Q: What does SevenNet-0 (machine-learned potential) give for SrHOF in P6₃mc, #186?
A: The formation energy from the elements is -2.59 eV atom⁻¹.

Task: estimate the r2SCAN result for SrAuIn in Pnma, #62.
Answer: lattice parameter a 7.726 angstrom, b 4.810 angstrom, c 8.494 angstrom, crystal density 8.404 g/cm^3, mean nearest-neighbour distance 2.998 angstrom and shortest Sr–neighbor distance in the first coordination shell 3.232 angstrom

Q: What does HSE06 give for Cs₂KCoC₆N₆ in Fm-3m, #225?
A: The calculated E_gap is 6.83 eV.

Q: What does rev-vdW-DF2 give for V₃ZrS₃Se₅ in Cm, #8?
A: The formation energy from the elements is -0.94 eV atom⁻¹.

Q: What does PBEsol give for MoFe₄Au in F-43m, #216 ((001) plane strained biaxially by +2%) (remark: doubtful)?
A: The volume is 12.5 Å³ per atom.

Task: estimate the mBEEF result for V₅Ru₂Fe in I4/mmm, #139 (-2% strain applied along the [001] axis).
Answer: calculated E_gap 0.00 eV

Q: What does r2SCAN give for Cs4ZnCdSb2H2 in Pm (+1% uniaxial strain along [001])?
A: The volume is 37.9 Å³ per atom.

Q: What does MACE-MPA-0 (machine-learned potential) give for PdS in P6₃/mmc, #194 ((0001) plane strained biaxially by +1%) (remark: without LO-TO splitting)?
A: The highest phonon wavenumber at q = 0 (without LO–TO splitting) is 199 cm⁻¹.
In the lab, unstrained PdS (tetragonal PdS, P42/m) shows a highest zone-centre phonon of 400.1 cm⁻¹ (ceramic, 10 K, Raman scattering).

Task: estimate the HSE06 result for Pb₄GeSe₄Te in R3m, #160.
Answer: calculated minimum vertical band gap 0.661 eV

Task: estimate the PBEsol result for Sr2CdO3 in I4/mmm.
Answer: bulk modulus K 100 GPa

Task: estimate the HSE06 result for ordered TaW₀.₅Mo₂.₅ in I4/mmm, #139.
Answer: volume 16.0 Å³ per atom

Q: What does MACE-MPA-0 (machine-learned potential) give for Pt₂GeSi₂ in P6₃/mmc, #194?
A: The bulk modulus K is 156 GPa.

Task: estimate the HSE06 result for La₂Cr₂CSi₂ in I4/mmm, #139 (under 4 GPa pressure).
Answer: volume 17.4 Å³ per atom

Q: What does r2SCAN give for Nb₂SSeTe₂ in P3m1, #156?
A: The average DOS within approximately ±0.4 eV of the Fermi level is 0.729 states/eV per atom.

Q: What does M05-2X give for CsPbSiO3F in P-6m2?
A: The calculated minimum vertical band gap is 7.867 eV.

Q: What does r2SCAN-L give for Cr5B3 in I4/mcm (at 3 GPa)?
A: The calculated E_gap is 0.00 eV.
Experimentally, Cr5B3 (I4/mcm) at ambient pressure has a band gap of 0 eV (metallic, no gap).

Task: estimate the HSE06+BSE result for zircon-type LuVO4 in I41/amd (+3% biaxial strain in the (001) plane, other dimensions held) (remark: doubtful).
Answer: E_b^exc of the direct-exciton ground state 1.266 eV, optical gap (lowest bright exciton) 3.962 eV and BSE refractive index at 589 nm 2.137

Q: What does r2SCAN give for ScNi2 in Fd-3m?
A: The formation energy from the elements is -0.50 eV atom⁻¹.
Measurements on it find a formation enthalpy of -129 kJ/mol (powder, direct synthesis calorimetry).

Q: What does r2SCAN give for LaNiRuGe2 in I-4m2?
A: The elastic modulus C33 is 137.4 GPa, the elastic modulus C44 is 81.09 GPa, the VRH Poisson's ratio is 0.265, the polycrystalline P-wave velocity is 5.003 km s⁻¹, the aggregate shear-wave velocity V_S is 2.829 km s⁻¹ and the θ_D^el is 356.8 K.

Q: What does HSE12 give for delta-Pd2Al3 in P-3m1?
A: The calculated E_gap is 0.00 eV.

Task: estimate the r2SCAN result for Cr₂Co₃ in I4/mmm, #139 (under 20 GPa pressure) (remark: doubtful).
Answer: net spin moment 0.44 μB/atom

Q: What does PBEsol give for UNi₂P₂ in I4/mmm, #139 (+2.25% strain applied along the [110] axis)?
A: The average transverse strain is -0.744 %.

Task: estimate the PBEsol+SOC result for ScNb₂Al₄ in I4/mmm, #139.
Answer: calculated E_gap 0.00 eV

Q: What does LDA+U give for Sr₂ZrRuO₆ in Fm-3m, #225?
A: The net spin moment is 0.16 μB/atom.

Q: What does HSE12 give for FeBiO4 in I41/a (at 6 GPa) (remark: doubtful: the result may owe much to the strain of another method's geometry)?
A: The net spin moment is 0.51 μB/atom.

Task: estimate the r2SCAN result for BeHg₃S₄ in P-43m, #215 (ε_biax = +2.4% in the (001) plane, all other strains zero).
Answer: average electron effective mass 0.10 m₀

Task: estimate the r2SCAN result for MgTiRh₄Zn₂ in P4/mmm, #123 (ordered P4/mmm structure with 100% unlike-atom pairs).
Answer: average DOS within approximately ±0.4 eV of the Fermi level 0.382 states/eV per atom

Task: estimate the r2SCAN result for Ba₂BiCl in R-3m, #166.
Answer: formation energy from the elements -1.81 eV atom⁻¹

Q: What does r2SCAN give for MgCu₂SiS₂TeSe in Cc, #9?
A: The formation energy from the elements is -0.50 eV atom⁻¹.

Q: What does HSE06 give for Si₂CO₆ in C2, #5 (ε_biax = +1.5% in the (001) plane, all other strains zero)?
A: The calculated minimum vertical band gap is 8.174 eV.

Q: What does HSE06 give for CsKAs₃ in Fmmm, #69?
A: The calculated E_gap is 0.79 eV.

Task: estimate the r2SCAN result for YZnAl in P63/mmc.
Answer: volume 20.6 Å³ per atom